Calculated properties

Zr2N (P42/mnm), +3.6% uniaxial strain along [001] by r²SCAN => cell parameter a 5.372 Å, cell parameter along the c axis 3.423 Å, density ρ 6.606 g/cm^3, average nearest-neighbor distance ⟨dNN⟩ 2.246 Å, minimum first-shell distance around N 2.246 Å, distance from N to its farthest first-shell neighbor 2.311 Å
HfMg (R3̄m) by r²SCAN => density of states N(E) averaged over approximately EF ± 0.2 eV 0.580 states/eV per atom, mean carrier speed at the Fermi energy 3.967 10⁵ m/s
Al₄P₃As (Pm), (100)-plane biaxial strain: -1.5% by PET-OMAD-S+D3(BJ) (machine-learned potential) => volume 20.1 Å³ per atom
C15 CaAl2 (Fd-3m) by GGA-PBEsol (remark: doubtful: it includes the strain energy of another functional's geometry) => energy relative to the P6/mmm phase -89.49 meV atom⁻¹
quartz (SiO₂) (P3₂21), under uniaxial strain of -3% in the [11̄00] direction by GGA-PBEsol (remark: without LO-TO splitting) => highest-frequency Γ mode without LO–TO splitting 1139 1/cm; vs measured: unstrained SiO2 (P3221): highest zone-centre phonon = 1157 cm⁻¹ (1.5 K, infrared reflectivity fit)
4H-GeC (P6₃mc), (0001)-plane biaxial strain: +2% by GFN1-xTB (tight binding) => lowest optical-branch frequency at the BZ center (negative for an imaginary mode) 99.78 1/cm
BiNaS₂ (P4/mmm) by PBE+D3(BJ) => energy relative to the R3̄m phase 84.23 meV atom⁻¹
InBaO₂I (Cmcm) by GGA-PBEsol => CBM effective mass 0.36 m_0
PtTe (R-3m) by GGA-PBEsol (remark: doubtful: it includes the strain energy of another functional's geometry) => E_form -0.26 eV atom⁻¹
ilmenite NaSbO₃ (R3̄), (0001)-plane biaxial strain: -1% by GGA-PBEsol => CBM effective mass 0.39 m_0
AuPF4 (Cmmm) by r2SCAN+D3(BJ) => volume 15.1 Å³ per atom
YLaGeI₂, sheet by HSE03 => theoretical Eg 0.50 eV
Al₂NP (P6̄m2) by rev-vdW-DF2 => E_form 0.06 eV atom⁻¹
CrHfC₂ (P4/mmm) by GGA-PBEsol (remark: not the ground state) => volume 10.5 Å³ per atom
Mg2CdZnO4 (Pm), -0.8% biaxial strain in the (001) plane by GGA-PBE => distance from Zn to its farthest first-shell neighbor 2.044 Å, strain perpendicular to the (001) plane 0.828 %
SiWO5 (I4mm) by GGA-PBE (remark: doubtful) => CBM effective mass 1.06 m_0
In₂Sb₂SeTe₅ (Cm) by PBE+D3(BJ) => mean In-site bond distance (CN = 5) 2.946 Å
Cu by GGA-PBEsol (remark: doubtful) => elastic constant C11 204.3 GPa, Poisson's ratio (Hill) 0.341, longitudinal wave velocity of the polycrystalline aggregate 5.110 km/s; vs measured: C11 = 168 GPa (fcc, single crystal), Poisson's ratio = 0.34 (fcc, 298 K), longitudinal speed of sound = 4.76 km/s (293 K, ultrasonic)
CsLiBi2O6 (R32) by WC => theoretical Eg 0.00 eV
SrN₂ (I4/mmm) by LDA => density of states N(E) averaged over approximately EF ± 0.2 eV 0.519 states/eV per atom, mean carrier speed at the Fermi energy 5.033 10⁵ m/s
Al₃NiRhRu (P4mm) by SCAN => density of states N(E) averaged over approximately EF ± 0.2 eV 0.261 states/eV per atom
AlB3N4 (R3m), at 1 GPa by rVV10 => cell parameter a 2.651 Å, cell parameter along the c axis 37.91 Å, density ρ 2.493 g/cm^3, average nearest-neighbor distance ⟨dNN⟩ 1.563 Å, minimum first-shell distance around B 1.531 Å, distance from B to its farthest first-shell neighbor 1.531 Å
HfNbP (Pnma) by GGA-PBE => density ρ 9.731 g/cm^3, average nearest-neighbor distance ⟨dNN⟩ 2.602 Å, cell parameter a 6.768 Å, lattice parameter b 3.464 Å, cell parameter along the c axis 8.803 Å, mean Hf-site bond distance (CN = 12) 2.946 Å; vs measured: a = 6.85, b = 3.524, c = 8.301 Å (Guinier X-ray powder diffraction, on the paper's own axes)
Ba2CoMoO6 (Fm-3m) by GGA-PBEsol (remark: not the ground state) => density of states N(E) averaged over approximately EF ± 0.2 eV 0.456 states/eV per atom, spin polarization ratio near the Fermi energy -100 %, highest spin magnetic moment among all atomic sites 2.695 μB; vs measured: ordered moment = 2 μB (for Co, 4 K, neutron diffraction)